Simulation summary

BN (P-6m2) was studied in DFT-LDA (remark: doubtful), where its mh* (harmonic average over directions) equals 0.892 m0.
Within r²SCAN, the (001) facet of tetragonal scheelite bismuth orthovanadate (I41/a, #88) (slab thickness = 8.7 Å) (remark: doubtful: it includes the strain energy of another functional's geometry) is found to have a γ_surf of 0.50 J/m2.
The (100) facet of Ba2CaB2O6 (C2/m, #12) (slab thickness = 8.4 Å) was studied in HSE06@PBE, where its VBM depth below vacuum equals 5.31 eV.
Co4PdPtNi8 (P2/m, #10) was studied in MACE-MPA-0 (machine-learned potential), where its volume per atom equals 11.8 Å3/atom.
HfSiC2 (P3m1, #156) was studied in DFT-LDA, where its incompressibility equals 180 GPa.
Sn7Ge (P-43m, #215) was studied in DFT-LDA, where its incompressibility equals 48 GPa.
A V_{Si}^{×} center (next to 4 Si) in GeSi7 (P-43m, #215) (Ge-rich case, periodic cell with 32 atoms) was studied in GGA-PBE, where its formation enthalpy equals 3.46 eV.
Within GGA-PBE, GaBAs2 (Pmn21) is found to have a computed bandgap energy of 0.39 eV.
Within GGA-PBEsol, the (11-20) facet of CdGeN2 (cadmium germanium nitride) (P3m1, #156) (slab thickness = 4.9 Å) is found to have an electron affinity of 5.12 eV.
Si2CGe (P3m1, #156) was studied in GFN1-xTB (tight binding), where its electronic DOS in a window of about ±0.4 eV centered on the Fermi energy equals 0.076 states/eV per atom.
A 2D sheet of CrI3 (chromic iodide) was studied in WC, where its max. atomic spin moment ms equals 2.779 Bohr magnetons.
Within GGA-PBE, the (100) facet of In2AlNAs2 (Imm2, #44) (slab thickness = 3.8 Å) is found to have a γ_surf of 0.34 J/m2.
Within WC, the (11-20) facet of A7 elemental antimony (slab thickness = 8.8 Å) (remark: doubtful) is found to have an electronic DOS in a window of about ±0.2 eV centered on the Fermi energy of 0.211 states/eV per atom.
The (11-20) facet of Ga2NP (R3m, #160) (slab thickness = 3.5 Å) was studied in GGA-PBEsol, where its VBM depth below vacuum equals 5.74 eV.
The (10-10) facet of TaN (tantalum(III) nitride) (P-62m, #189) (slab thickness = 6.0 Å) was studied in optB88-vdW, where its E_vac − EF equals 3.51 eV. Experimentally, TaN (phase not stated) has a work function of 4.3 eV (film, approximate, gate metal).
Within DFT-LDA, monoclinic hafnium dioxide is found to have an E_form of -4.03 eV/atom. In the lab, HfO2 (P21/c) shows a formation enthalpy of -1145 kJ/mol (298 K, Barin thermochemical tables).
The (010) surface of MgZn3O4 (Cm) (6.5 Å film) was studied in HSE06@PBE, where its computed bandgap energy equals 3.57 eV. Measurements on MgZn3O4 (alloy, P63mc) find a band gap of 3.83 eV (film, optical absorption).
Within GGA-PBEsol, CsLuS2 (R-3m, #166) is found to have a lattice parameter along the a axis of 3.951 Å, a c lattice constant of 23.72 Å, a crystallographic density Dx of 5.779 g/cm^3, an average nearest-neighbor distance of 2.870 Å and an average bond length from Lu to its 6 closest atoms of 2.693 Å. Experiment gives CsLuS2 (R-3m) a = 3.98, c = 23.91 Å.
LaLuO2Cl2 (Imma, #74) was studied in RPBE (remark: doubtful: the cell and its end members may not have kept one structure), where its enthalpy of mixing ΔH_mix from the P4/nmm end members LaOCl and LuOCl equals 22.68 meV atom⁻¹.
Within HSE03, a Hf_{Zr}^{×} center in a sheet of Hf2ZrSeS5 (36-atom supercell) is found to have a computed widest gap in the density of states around EF of 1.593 eV and a computed E_LUMO − E_HOMO of 1.593 eV.
Within PBE+D3(BJ), a 2D sheet of In5GaSe5S (Cm, #8) (thickness of 2 layers) is found to have an electron effective mass m* of 0.16 m0.
Within revTPSS, a Te_{Se} center (site 1 of 3) in Hf2SSe3 (Pm, #6) (sublattice concentration 1/12) (remark: doubtful: it includes the strain energy of another functional's geometry) is found to have a substitution energy E_sub of 0.85 eV.
Within GGA-PBEsol, CaPd2Si2 (I4/mmm) is found to have a volume per atom of 17.1 Å3/atom.
Within PET-OMat-S (machine-learned potential), a Sb_{Zn} center (site 2 of 5) in Zn5STe4 (R3m, #160) (sublattice concentration 1/20) is found to have a substitution energy E_sub of 1.71 eV.